Calculated properties

## GaAl5P6 (P-4m2), at 2 GPa
r2SCAN results
ΔV/V0: -2.088 %

## Na4H2O2BrCl (Pm)
CAM-B3LYP results
V/N: 16 Å³/atom

## NbZr3N4 (Pmmm)
HSE06 results
DOS within ~0.2 eV of EF: 0.314 states/eV per atom

## zinc(II) sulfide (P3m1), shear strain of +5.4% between the [0001] and [1-100] directions
r2SCAN results
average nearest-neighbour interatomic distance: 2.327 angstrom
distance from zinc to the closest atom in its first coordination shell: 2.323 angstrom
longest center-to-vertex distance in the Zn coordination polyhedron: 2.348 angstrom

## Pt2AgAu (P2/m), +2% biaxial strain in the (001) plane, other dimensions held
PET-MAD-S 1.6 (machine-learned potential) results
remark: without LO-TO splitting
top zone-centre optical mode: 175 1/cm

## MgRuPdIn (F-43m), (111) plane strained biaxially by -2.4%, remaining dimensions unchanged
HSE06 results
remark: without LO-TO splitting
top zone-centre optical mode: 309 1/cm

## L11 PtCu (R-3m), at a pressure of 9 GPa
PBEsol results
DOS within ~0.2 eV of EF: 0.412 states/eV per atom
average band velocity magnitude at EF: 7.554 10⁵ m/s

## HfMoSi2C4 (P3m1)
HSE06 results
remark: without LO-TO splitting
top zone-centre optical mode: 909 1/cm

## lead titanium oxide (P2_1/m)
PBEsol results
modulus of rigidity (Hill average): 32.42 GPa
Hill Young's modulus EH: 79.61 GPa
Poisson's ratio from the Hill-averaged bulk and shear moduli: 0.228
longitudinal wave speed cL in a polycrystal: 3.723 km/s
aggregate shear-wave velocity VS: 2.211 km/s
observed: PbTiO3 (P4mm): Young's modulus 81 GPa (298 K); PbTiO3 (phase not stated): Poisson's ratio 0.2 (approximate, ceramic with PbTiO3 main phase)

## CdSnSe2 (P4/mmm), at the lattice parameters of CdPbSe2
HSE06 results
theoretical bandgap: 0.0 eV

## MgPt2Sn (I4/mmm)
optB88-vdW results
E_form: -0.6 eV atom⁻¹

## CoPt4Ni (P4/mmm)
PBEsol results
remark: without LO-TO splitting
top zone-centre optical mode: 253 1/cm

## CaIn3Zn (I4mm)
r2SCAN results
bulk resistivity at room temperature: 13 μΩ·cm

## cubic barium difluoride (Fm-3m), under biaxial strain of -1.6% in the (110) plane
PBEsol results
V/N: 19 Å³/atom
observed: unstrained BaF2 (Fm-3m): volume 19.86 Å³/atom (diffraction)

## AgCuSc2Se4 (I-42m), under uniaxial strain of +0.75% in the [001] direction
PBEsol results
remark: without LO-TO splitting
top zone-centre optical mode: 272 1/cm

## ZrSi2O6 (C2/m)
PBEsol results
remark: doubtful
harmonic mean of the directional hole effective masses: 1.390 m_e

## V3Al (P4/mmm)
WC results
remark: without LO-TO splitting
top zone-centre optical mode: 333 1/cm

## cubic spinel ZnV2O4
LDA results
remark: not the ground state; doubtful: it includes the strain energy of another functional's geometry
E_form: -2.3 eV atom⁻¹

## HfIrCuAl (F-43m)
HISS results
minimum optical phonon frequency ω_min at the Γ point (imaginary modes negative): 96.24 1/cm

## ScGa2N3 (Immm)
r2SCAN results
theoretical bandgap: 2.1 eV

## MgCd4ZnO6 (Pm)
SevenNet-l3i5 (machine-learned potential) results
E_form: -1.3 eV atom⁻¹

## Hf2AgCu (P4mm)
r2SCAN+SOC results
DOS within ~0.2 eV of EF: 0.531 states/eV per atom
average band velocity magnitude at EF: 4.621 10⁵ m/s

## Cs3AuCl2 (I4/mmm)
r2SCAN results
harmonic mean of the directional hole effective masses: 0.797 m_e

## gallium mononitride, under biaxial strain of +1% in the (10-10) plane
r2SCAN results
lattice constant c: 5.246 angstrom
density ρ: 5.997 g/cm^3
average nearest-neighbour interatomic distance: 1.953 angstrom
distance from gallium to the closest atom in its first coordination shell: 1.953 angstrom
longest center-to-vertex distance in the Ga coordination polyhedron: 1.971 angstrom
strain perpendicular to the (10-10) plane: -0.608 %
observed: unstrained GaN (P63mc): density 6.1 g/cm³ (298 K); unstrained GaN (α, P63mc): a = 3.189, c = 5.184 Å

## BaCaSr4In2O2 (I4/mmm), +2.25% shear strain between [001] and [100]
MACE-MPA-0 (machine-learned potential) results
elastic strain energy: 1.494 meV/atom
tangential stress: 0.741 GPa

## WPt2Cu (Pmmm)
PET-MAD-S 1.6 (machine-learned potential) results
E_form: -0.3 eV atom⁻¹

## Sr2CoAuP (P4/mmm)
r2SCAN-L results
DOS within ~0.2 eV of EF: 0.526 states/eV per atom

## K2Ag2ThS4 (C2/m), under uniaxial strain of -1.6% in the [100] direction
HSE06 results
minimum optical phonon frequency ω_min at the Γ point (imaginary modes negative): 58.12 1/cm

## alpha-silver gallate (R-3m), at a pressure of 10 GPa
M06-SX results
theoretical minimum direct band gap: 4.247 eV
observed: AgGaO2 (Pna21) at ambient pressure: band gap 2.2 eV (powder)

## Au5Sn (R32)
PBEsol results
DOS within ~0.2 eV of EF: 0.273 states/eV per atom

## ZnAlNO (Pca2_1)
PBEsol results
modulus of rigidity (Hill average): 75.67 GPa
Hill Young's modulus EH: 197.7 GPa
Poisson's ratio from the Hill-averaged bulk and shear moduli: 0.306
longitudinal wave speed cL in a polycrystal: 7.663 km/s
aggregate shear-wave velocity VS: 4.051 km/s

## Rb2TiF4Cl2 (C2/m)
LDA results
V/N: 19 Å³/atom